CsBr3 (Pnma): calculated and measured properties

Formation energy. Calculations give -1.102 eV/atom with r²SCAN+rVV10, -1.092 eV/atom with HSE06 hybrid DFT, -1.154 eV/atom with DFT (PBEsol), -1.306 eV/atom with PET-OMat-S+D3(BJ) (machine-learned potential) and -1.103 eV/atom with r2SCAN meta-GGA. In the lab it is -432.6 kJ/mol, or -1.121 eV/atom (formation enthalpy, 298.15 K, National Bureau of Standards evaluation of measurements).